Calculated properties

With PBE, we obtain for TaVO5 in Pmn2_1, No. 31 (-0.8% biaxial strain in the (010) plane) (remark: without LO-TO splitting) a highest Γ-point phonon frequency of 975 1/cm.

With PET-OMat-S+D3(BJ) (machine-learned potential), we obtain for tetragonal germanium oxide (+1.6% biaxial strain in the (001) plane) a cell volume per atom of 9.8 Å³/atom. As measured, unstrained GeO2 (P42/mnm) has a volume of 9.26 Å³/atom (diffraction).

Calculations on WMoN2 in P3m1, No. 156 (+2.4% biaxial strain in the (0001) plane) with r2SCAN yield an electronic density of states near the Fermi level (within about 0.4 eV) of 0.708 states/eV per atom.

Calculations on a sheet of SnSSe with PBE yield a calculated direct band gap of 1.417 eV.